We ran optB86b-vdW on PbSbF9 in C2/c and found that its calculated band gap is 0.68 eV. When monoclinic Np$_{2}$Ni$_{3}$As$_{4}$ in Pm, monoclinic is calculated with r2SCAN meta-GGA, the calculated band gap is 0.00 eV. We ran r2SCAN meta-GGA on tetragonal LaCu$_{2}$Ge$_{2}$ in I4/mmm, tetragonal and found that its density ρ is 7.55 g/cm³, its E$_{hull}$ (compound itself excluded from the hull) is -60 meV/atom, its E$_{coh}$ is 4.50 eV per atom and its total density of states (TDOS) at E$_{F}$ is 0.28 per eV per atom. We ran r2SCAN meta-GGA on ThCu2GeSi in I4mm and found that its formation enthalpy is -0.56 eV per atom. We ran HSE06 hybrid DFT on tetragonal Zn$_{3}$BeTe$_{4}$ in I$\bar{4}$2m, tetragonal and found that its net spin moment is 0.00 μB/atom. We ran LDA on tin in the (001) face of silicon at −2.3 percent strain with the antimony chemical potential set to Δμ = −0.02 eV and found that its surface-clearing potential is -0.853 eV, its avg. surface stress is -0.277 N/m, its distance in Δμ to the closest phase boundary is 0.83 eV and its segregation energy E$_{seg}$ is -0.323 eV. When monoclinic ZnSnV$_{2}$O$_{8}$ in C2/m, monoclinic is calculated with r2SCAN meta-GGA, the net spin moment is 0.00 μB/atom. When the NbN/(AlN)_6/GaN stack (ε = −0.5%, In at channel plane 4) is calculated with PBE (remark: planes in order from the GaN), the minimum nitride-plane buckling is 0.59 Å and the depth of the electron gas is 8.04 Å. When orthorhombic LaRh$_{2}$B$_{2}$ in Fddd, orthorhombic is calculated with r2SCAN meta-GGA, the formation enthalpy is -0.76 eV per atom. When Zn2SiO4 in I-42d is calculated with r2SCAN meta-GGA, the mean atomic volume is 11.3 Å³/atom. Experimentally, Zn2SiO4 (R-3) has a volume of 12.42 Å³/atom (diffraction). We ran r2SCAN meta-GGA on K4O(SO4) in I-4 and found that its mean atomic volume is 19.6 Å³/atom. We ran a hybrid's calculation of manganese's light (HSE06 ΔSCF on r2SCAN+U's structure, scaled to measurement) on orthorhombic CsCaZrF$_{7}$ in Cmcm, orthorhombic and found that its E$_{em}$(Mn²⁺) is 2.38 eV.